Simulation summary

## C40 MoSi2
PBEsol results
volume: 13 Å³/atom
experiment: MoSi2 (I4/mmm): volume 13.42 Å³/atom (diffraction)

## HfZr2NbSi4 [Pmm2]
PBEsol results
theoretical density: 6.935 g/cm^3
average nearest-neighbor distance: 2.673 Å
lattice parameter a: 3.781 Å
b: 7.567 Å
unit-cell edge length c: 4.738 Å
average distance from the Nb site to its 12 nearest neighbors: 2.904 Å